Computed values

1. O9 S2 Sb2 [C2]: DFT-PBEsol volume per atom 14 Å³ per atom [experiment: O9 S2 Sb2 (P41212): volume 14.23 Å³/atom (diffraction)]